formula  space group  system  functional  remark  result  experiment
orthorhombic As2 B1 Ga2 Sb1  Imm2  (1 0 0) surface, film 3.9 angstroms in thickness  DFT-r2SCAN  -  electron affinity 3.73 eV  -
ScGe2  Cmcm  -  DFT-PBEsol  -  lattice constant a 3.853 Å; lattice constant b 14.64 Å; lattice constant c 3.779 Å; density 5.928 g/cm³; mean distance to the nearest neighbour 2.677 Å; shortest distance between two atoms 2.566 Å  -
monoclinic Sb1 Sc4 Sn1 Te2  P2/m  -  SCAN  doubtful: it includes the strain energy of another functional's geometry  formation energy -1.09 eV per atom  -
orthorhombic Ge1 Hf2 O8 Sn1  Pmmm  point defect V_Ge⁰, relative to the pure elements, supercell of 48 atoms  AM05  doubtful: it includes the strain energy of another functional's geometry  formation energy 10.82 eV  -
tetragonal Ni2 Si2 Tb1  I4/mmm  -  MACE-MPA-0 (machine-learned potential)  -  volume 15.3 Å³ per atom  volume = 14.95 Å³/atom (diffraction)
tetragonal MgCN2 (magnesium carbodiimide)  I-42d  -  DFT-HSE06  -  lattice constant a 9.038 Å; lattice constant c 5.505 Å  -
Au2Cu2Sn  P4/mbm  (100) surface, 13.8 Å film  DFT-PBEsol  -  density of states within about 0.2 eV of the Fermi level 0.319 states/eV per atom  -
Ta2Mo2CN  P-3m1  B substituting for C, 1 in 4  revTPSS  -  density of states within about 0.4 eV of the Fermi level 0.549 states/eV per atom  -
monoclinic Ba1 O8 V3  P2_1/m  -  DFT-r2SCAN  -  largest spin moment on one atom 0.703 μB  -
tetragonal Ge2 La1 Mg1 Rh1  I-4m2  -  PET-OMat-S (machine-learned potential)  without LO-TO splitting  highest zone-center phonon frequency 295 cm⁻¹  -
tetragonal Hf1 Ru3 Sc2  P4/mmm  (1 0 1) surface, film 6.0 angstroms in thickness  DFT-r2SCAN  -  surface energy 2.46 J/m²  -
cubic Br3 Ca3 Sb1  Pm-3m  -  mBEEF  -  onset of strong absorption (10 per μm) 2.706 eV; reflectance at 589 nm 16.31 %; refractive index at 589 nm 2.355; extinction coefficient at 589 nm 0.002; refractive index at 193 nm 1.862; extinction coefficient at 193 nm 0.589  -
rhombohedral La8 P3 Se5  R-3m  point defect V_Se⁰ (site 2 of 3), 32-atom simulation cell  r²SCAN+SOC  -  density of states within about 0.4 eV of the Fermi level 0.477 states/eV per atom  -
rhombohedral Ga1 Pt3 Sc4  R-3m  point defect In_Ga, substitution level 1/4  DFT-r2SCAN  -  substitution energy 0.43 eV  -
B1 yttrium(III) nitride  -  point defect La_Y, substitution level 1/27  r²SCAN+D3(BJ)+SOC  -  calculated widest gap near the Fermi level 0.565 eV; calculated gap between filled and empty levels 0.565 eV  undoped YN (Fm-3m): band gap = 1.5 eV
monoclinic ZnCN2 (zinc carbodiimide)  C2  point defect Ge_C, substitution level 1/8  DFT-HSE06  -  calculated widest gap near the Fermi level 3.778 eV; calculated gap between filled and empty levels 3.778 eV  undoped ZnCN2 (I-42d): band gap = 4.32 eV (indirect gap)
orthorhombic Sb1 Sc1 V1  Pnma  (1 0 0) surface, film 10.7 angstroms in thickness  DFT-PBEsol  -  calculated band gap 0.00 eV  -
In3SbTe6  P21/m  Sn substituting for Sb, 1 in 4  rVV10  -  substitution energy -0.43 eV  -
EuNiSi2  Cmcm  (001) surface, 6.0 Å film  DFT-PBEsol  not the ground state  density of states within about 0.2 eV of the Fermi level 1.607 states/eV per atom; spin polarisation near the Fermi level 61.62 %; largest spin moment on one atom 6.739 μB  -
ilmenite-type magnesium metagermanate  R-3  (10-11) surface, film 8.2 angstroms in thickness  DFT-HSE06  -  mean distance to the nearest neighbour 1.844 Å; distance between the film's outermost nuclei 7.710 Å; shortest distance between two atoms 1.726 Å  -
cubic C4 Co1 Nb3  Pm-3m  -  r²SCAN+rVV10  doubtful: it includes the strain energy of another functional's geometry  energy of mixing from NbC and CoC in the Fm-3m structure 67.90 meV/atom  -
tetragonal Mo1 Pt1 Rh1  I4mm  (1 1 0) surface, film 7.7 angstroms in thickness  BEEF-vdW  -  work function 5.05 eV  -
BaSrSO  I-4m2  -  MACE-MPA-0+D3(BJ) (machine-learned potential)  -  volume 24.7 Å³ per atom  -
orthorhombic C1 P1 Ru2 Sc1  Cmcm  -  PET-OMat-S (machine-learned potential)  -  volume 13.9 Å³ per atom  -
rhombohedral C5 Cr1 Hf1 Ti3  R3m  point defect Hf_Cr⁰, relative to the pure elements, supercell of 40 atoms  PET-OMat-S (machine-learned potential)  -  formation energy -1.55 eV  -
double perovskite Ba2CoReO6  -  -  DFT-PBEsol  not the ground state  largest spin moment on one atom 2.263 μB  -
hexagonal In1 Sc1 Zn1  P6_3mc  point defect V_Sc⁰, 36-atom simulation cell  DFT-r2SCAN  -  density of states within about 0.4 eV of the Fermi level 0.416 states/eV per atom  -
monoclinic Sr2GeO4 (strontium orthogermanate)  P2_1/c  point defect B_Ge, substitution level 1/4  DFT (LDA)  -  calculated widest gap near the Fermi level 2.951 eV; calculated gap between filled and empty levels 0.444 eV  -
tetragonal Au3 Ga4 Pd1 Y2  P-4m2  point defect V_Au⁰ (5-fold site), relative to the pure elements, supercell of 30 atoms  SevenNet-0 (machine-learned potential)  doubtful: it relaxed to a cell whose proportions differ from the given one's by over 8%  formation energy 1.04 eV  -
D019 WIr3  -  point defect Zr_W, substitution level 1/6  DFT-PBEsol  -  density of states within about 0.4 eV of the Fermi level 0.488 states/eV per atom  -
tetragonal Li3 Mg1 Pd18 W2  I4mm  -  DFT-PBEsol  -  calculated band gap 0.00 eV  -
GaAlN2  P4/nmm  neutral Al vacancy, 32-atom cell, from the pure elements  r²SCAN+D3(BJ)-ATM  -  formation energy 7.89 eV  -